compound & space group & system & theory & remark & result & lab value \\
\hline
OsNO2F6 & #65 & 6 GPa & LDA & doubtful: differences from other cells or methods may come from unequal k-meshes, smearings or other settings & maximum local spin moment 1.876 Bohr magnetons & - \\
CsErS2 & #166 & (0001)-plane biaxial strain: +1.2% & LDA+U & - & maximum local spin moment 2.912 Bohr magnetons & - \\
Ba2V3O9 & P21 & - & r2SCAN+rVV10 & - & maximum local spin moment 0.767 Bohr magnetons & - \\
CoSnF6 & #148 & - & HSE & - & maximum local spin moment 2.791 Bohr magnetons & - \\
CuV2O6 & #2 & uniaxial [001] strain of +1%, laterally clamped & rev-vdW-DF2+U & - & maximum local spin moment 0.752 Bohr magnetons & unstrained CuV2O6 (triclinic, P-1): ordered moment = 0.72 μB (for Cu, 0 K, powder neutron diffraction with NMR extrapolation) \\
Cs2NiBr5 & #107 & - & LDA & - & maximum local spin moment 0.601 Bohr magnetons & - \\
SrNi & P63/mmc & on the lattice of BaNi & PBEsol+SOC & - & maximum local spin moment 0.124 Bohr magnetons; maximum absolute m_orb over all atomic sites 0.037 Bohr magnetons & - \\
MnSb2O6 & #162 & - & rMS-RPBEl & - & maximum local spin moment 4.610 Bohr magnetons & MnSb2O6 (P321): ordered moment = 4.12 μB (for Mn, 6 K, neutron powder diffraction) \\
MoVSe4 & #187 & - & LDA (VWN) & - & maximum local spin moment 0.670 Bohr magnetons & - \\
Ag2CoSn & #194 & - & mTASK & doubtful & maximum local spin moment 1.762 Bohr magnetons & - \\
Co2GeS4 & #121 & - & r²SCAN & - & maximum local spin moment 2.243 Bohr magnetons & - \\
rhombohedral BiFeO3 & #161 & (10-10)-plane biaxial strain: -1% & MS-B86bl & - & maximum local spin moment 3.899 Bohr magnetons & unstrained BiFeO3 (rhombohedrally distorted perovskite, R3c): ordered moment = 4.11 μB (single crystal, for Fe) \\
Mn2CoAl & #216 & (110)-plane biaxial strain: +1.5% & r²SCAN & doubtful: the run may have ended in a false, metastable or unconverged electronic or spin state & maximum local spin moment 3.677 Bohr magnetons & - \\
VSnS3Se & #6 & - & HISS & - & maximum local spin moment 1.737 Bohr magnetons & - \\
CoSiO3 & Pmma & - & rVV10 & doubtful: the cell isn't fully relaxed & maximum local spin moment 2.516 Bohr magnetons & - \\
CrSiTe3 & #148 & uniaxial [1-100] strain of +2.4%, laterally clamped & LDA & - & maximum local spin moment 3.543 Bohr magnetons & unstrained CrSiTe3 (layered rhombohedral, R-3): ordered moment = 2.86 μB (single crystal, for Cr, 2 K, dc magnetization) \\
Cd2MnI5Cl & Cm & - & MVS & - & maximum local spin moment 4.510 Bohr magnetons & - \\
CuNiGe3O8 & #8 & -2.25% biaxial strain in (100), no Poisson relaxation & vdW-DF-C09 & - & maximum local spin moment 1.530 Bohr magnetons & - \\
InMnGaF6 & #149 & (0001)-plane biaxial strain: -1.5% & mTASK & - & maximum local spin moment 4.742 Bohr magnetons & - \\
Rb2MnF4 & I4/mmm & - & r2SCAN+rVV10 & - & maximum local spin moment 4.403 Bohr magnetons & - \\
FeC2N2S2 & #12 & uniaxially strained by +0.75% along [100] & HISS & not the ground state & maximum local spin moment 3.500 Bohr magnetons & unstrained FeC2N2S2 (C2/m): ordered moment = 4.95 μB (for Fe, 10 K, neutron powder diffraction) \\
VS2 & #186 & - & HSE & - & maximum local spin moment 1.097 Bohr magnetons & - \\
Mn3HgTe4 & #1 & - & PBEsol+U & - & maximum local spin moment 4.566 Bohr magnetons & - \\
VSeBr & #11 & 6 GPa & LDA & - & maximum local spin moment 2.209 Bohr magnetons & - \\
MgNiO2 & #141 & - & HSE & not the ground state & maximum local spin moment 1.748 Bohr magnetons & - \\
MgCoMn3O8 & #186 & - & PBEsol+SOC & not the ground state & maximum local spin moment 2.722 Bohr magnetons; maximum absolute m_orb over all atomic sites 0.158 Bohr magnetons & - \\
Mn3PtP & #115 & - & GGA-PBEsol & doubtful & maximum local spin moment 2.954 Bohr magnetons & - \\
ZrNb2ReS8 & #156 & (0001)-plane biaxial strain: +0.8% & vdW-DF & doubtful: a missing or small moment may come from starting with too little spin, or none & maximum local spin moment 0.003 Bohr magnetons & - \\
FeNbO4 & Pnc2 & on the lattice of ScNbO4 & HSE & - & maximum local spin moment 4.231 Bohr magnetons & - \\
Na2Fe2OS2 & #139 & - & HSE & - & maximum local spin moment 3.496 Bohr magnetons & - \\
α-MoCl3 & C2/m & - & rev-vdW-DF2 & - & maximum local spin moment 1.757 Bohr magnetons & - \\
Rb2V2Br5Cl & #38 & - & PBEsol+SOC & not the ground state & maximum local spin moment 2.610 Bohr magnetons; maximum absolute m_orb over all atomic sites 0.009 Bohr magnetons & - \\